Volume: theory against experiment

beta-TiCl3. Calculations give 26.6 Å³/atom with r2SCAN+U, 23.53 Å³/atom with HSE06+D3, 24.47 Å³/atom with r2SCAN+U+rVV10, 23.84 Å³/atom with r2SCAN+rVV10 and 23.63 Å³/atom with rev-vdW-DF2. Measurements give 24.77 Å³/atom (diffraction).

C20H18 (P-1). Calculations give 8.81 Å³/atom with r2SCAN+rVV10. Experiment gives 9.54 Å³/atom (292 K, diffraction).

PS (C2/c). Calculations give 23.38 Å³/atom with rVV10, 21.09 Å³/atom with vdW-DF-C09, 20.6 Å³/atom with LDA, 23.06 Å³/atom with r2SCAN+D3(BJ) and 24.82 Å³/atom with HSE06+D3. Measurements give 23.57 Å³/atom (diffraction).

ZrP (Fm-3m). Calculations give 18.08 Å³/atom with a learned potential, on a structure that the potential relaxed and DFT didn't, by a learned potential, on a structure that it relaxed and DFT didn't. In the lab it is 18.30 Å³/atom (diffraction).

S2Br2 (Aea2). Calculations give 29.62 Å³/atom with r2SCAN+D4, 27.92 Å³/atom with rev-vdW-DF2, 33.44 Å³/atom with HSE06+D3, 24.79 Å³/atom with PET-OMAD-S+D3(BJ) (machine-learned potential) and 29.09 Å³/atom with r2SCAN+D3(BJ). In the lab it is 30.02 Å³/atom (diffraction).

C7H3F2N (P21/m). Calculations give 11.7 Å³/atom with HSE06+D3, 11.25 Å³/atom with rVV10, 11.09 Å³/atom with r2SCAN+rVV10+SOC, 11.5 Å³/atom with PET-MAD-S 1.6+D3(BJ) (machine-learned potential) and 11.41 Å³/atom with SevenNet-l3i5+D3(BJ) (machine-learned potential). Experiment gives 11.80 Å³/atom (172 K, diffraction).

epsilon-Ag2V4O11. Calculations give 11.97 Å³/atom with r2SCAN, 12.28 Å³/atom with HSE06, 12.52 Å³/atom with PBE, 11.79 Å³/atom with r2SCAN+D4 and 11.69 Å³/atom with r2SCAN+rVV10. Measurements give 12.13 Å³/atom (diffraction).

epsilon-Ti2N (P42/mnm). Calculations give 12.27 Å³/atom with r2SCAN, 12.42 Å³/atom with PBE, 11.77 Å³/atom with LDA, 12.03 Å³/atom with PBEsol and 12.07 Å³/atom with HSE06. Measurements give 12.37 Å³/atom (diffraction).

CrB6H16 (P-1). Calculations give 8.05 Å³/atom with r2SCAN+rVV10. Measurements give 8.69 Å³/atom (193 K, diffraction).

C8H6O2N2S4 (P-1). Calculations give 11.8 Å³/atom with optB88-vdW, 12.15 Å³/atom with rVV10, 13.96 Å³/atom with BEEF-vdW, 12.3 Å³/atom with r2SCAN+D4 and 12.75 Å³/atom with HSE06+D3. Measurements give 12.81 Å³/atom (298 K, diffraction).

SrCd2Ge2 (I4/mmm). Calculations give 23.24 Å³/atom with PET-OMAD-S (machine-learned potential), 23.23 Å³/atom with PBEsol, 24.71 Å³/atom with PBE, 23.94 Å³/atom with r2SCAN and 22.31 Å³/atom with LDA. Experiment gives 24.18 Å³/atom (diffraction).

Ag2MoI4O14 (C2/c). Calculations give 13.21 Å³/atom with LDA, 15.73 Å³/atom with PBE, 15.37 Å³/atom with PBE0, 14.1 Å³/atom with PBEsol and 14.76 Å³/atom with r2SCAN. Experiment gives 14.80 Å³/atom (293 K, diffraction).